Calculations on CaCN2 (space group R-3m) with PBE yield a computed smallest direct gap of 4.362 eV.
Calculations on zinc-blende ZnSe (110) (space group F-43m, cubic) (film thickness 17.9 Å) with MS2 yield a computed smallest direct gap of 1.986 eV. When bulk ZnSe (zincblende, F-43m) is measured, the band gap is 2.67 eV.
Calculations on the (11-20) surface of MoSi3C4 (space group P3m1) (4.6 Å film) with PBEsol yield a computed smallest direct gap of 0.175 eV.
Calculations on orthorhombic HInO2 (100) (space group Pmn21, orthorhombic) (film thickness 4.9 Å) with HSE06@PBE yield a computed smallest direct gap of 3.077 eV. When HInO2 (Pmn21) is measured, the optical gap is 3.7 eV (at an unstated temperature, by diffuse reflectance, on a powder).
Calculations on monoclinic MoTeSe (space group C2/m, monoclinic) with HSE06@PBE yield a computed smallest direct gap of 1.456 eV.
Calculations on B3 ZnO (110) (film thickness 9.7 Å) with HSE06@PBE yield a computed smallest direct gap of 2.783 eV. Experiment gives bulk ZnO (zinc blende, F-43m) a band gap of 3.27 eV.
With PBE, we obtain for monoclinic Cd3HgS2Se2 (010) (space group Cm, monoclinic) (film thickness 4.3 Å) a computed smallest direct gap of 1.997 eV.
With HSE06@PBE, we obtain for beta-Ge3N4 (0001) (space group P63/m, hexagonal) (film thickness 4.7 Å) a computed smallest direct gap of 1.272 eV.